{"compound": "HgSO4", "space_group": "Pmn21", "system": "(100) surface, 6.6 Å film", "method": "LDA", "VBM depth below vacuum [eV]": 7.72}
{"compound": "KO3Br", "space_group": "R3m, rhombohedral", "method": "PBEsol", "V/N [Å³/atom]": 16.8, "experiment": "volume = 16.95 Å³/atom (diffraction)"}
{"compound": "CuZnSn", "space_group": "Fmmm, orthorhombic", "method": "PBEsol", "remark": "doubtful: it includes the strain energy of another functional's geometry", "formation energy per atom [eV atom⁻¹]": 0.09}
{"compound": "La3Sc", "space_group": "Imm2, orthorhombic", "method": "PBEsol", "unit-cell parameter a [Å]": 3.588, "b-axis lattice constant [Å]": 11.55, "c [Å]": 6.106, "theoretical density [g cm⁻³]": 6.058, "mean nearest-neighbour (NN) spacing [Å]": 3.468, "minimum nearest-neighbour distance [Å]": 3.451}